Calculated properties

Calculations on NaCl-type tin arsenide with r2SCAN meta-GGA yield a volume per atom of 23.8 Å^3/atom.
Calculations on rock-salt SrO in Fm-3m with vdW-DF-cx yield a volume per atom of 16.9 Å^3/atom. When it is measured, the volume is 17.18 Å³/atom (diffraction).